CsO8P2Ta (C2/m) by DFT (r2SCAN) => volume per atom 16.9 Å³ per atom
ScAu2Zn (Fm-3m) by DFT (PBEsol) => volume per atom 17.0 Å³ per atom
Cd3Al2GaBi3Te3 (Cm) by TM => volume per atom 32.9 Å³ per atom
MgPbSeTe (P-1) by hybrid DFT (HSE06) => volume per atom 27.4 Å³ per atom
Co2RhAg2Al5 (Amm2) by MACE-MPA-0 (machine-learned potential) (remark: doubtful: it relaxed to a cell whose proportions differ from the given one's by over 8%) => volume per atom 14.2 Å³ per atom
GaInSb2 (I-42d) by PET-MAD-S 1.6+D3(BJ) (machine-learned potential) => volume per atom 31.3 Å³ per atom
NiSe6Ta2 (C2/m) by rVV10 => volume per atom 22.6 Å³ per atom
Cd4Se5Zn (I-4) by DFT (PBEsol) => volume per atom 26.9 Å³ per atom
Ba7Ir2S12Sr (R32) by DFT (PBEsol) => volume per atom 25.5 Å³ per atom
GePt2SrZn (I-4m2) by DFT (r2SCAN) => volume per atom 20.0 Å³ per atom
AgAuO3 (Cc) by DFT (r2SCAN) => volume per atom 12.9 Å³ per atom
Al8Ir5Pt2Rh (Fmmm) by PET-OMat-S (machine-learned potential) => volume per atom 14.0 Å³ per atom
ISi2Te2 (P-1) by r²SCAN+D3(BJ) => volume per atom 35.6 Å³ per atom
AgF3K (Pnma) by DFT (PBEsol) => volume per atom 15.8 Å³ per atom [experiment: volume = 16.09 Å³/atom (293 K, diffraction)]
Mg2PdSc2 (I4/mmm) by DFT (r2SCAN) => volume per atom 21.2 Å³ per atom
Nb4Mo3Ir (Pmmm) by DFT (PBEsol) => volume per atom 16.2 Å³ per atom
Co3Pt3Ni2 (Immm) by DFT (r2SCAN) => volume per atom 12.7 Å³ per atom
Ga2PtZr (Pnma) by DFT (r2SCAN) => volume per atom 16.7 Å³ per atom
K3Pb2Cl8 (P-1) by DFT (PBEsol) => volume per atom 37.4 Å³ per atom
CoNi4Pt (Cmmm) by hybrid DFT (HSE06) (remark: doubtful: the cell isn't fully relaxed) => volume per atom 12.1 Å³ per atom
Al2AsGaIn3N3P2 (P1) by DFT (PBEsol) => volume per atom 17.6 Å³ per atom
Mg2AlGaTe2Se3 (C2/m) by PET-OMAD-S+D3(BJ) (machine-learned potential) => volume per atom 24.1 Å³ per atom
GeMg2N4Si (I-4) by MACE-MPA-0 (machine-learned potential) => volume per atom 11.5 Å³ per atom
AuMg3Pd (Cmcm) by DFT (PBEsol) => volume per atom 17.3 Å³ per atom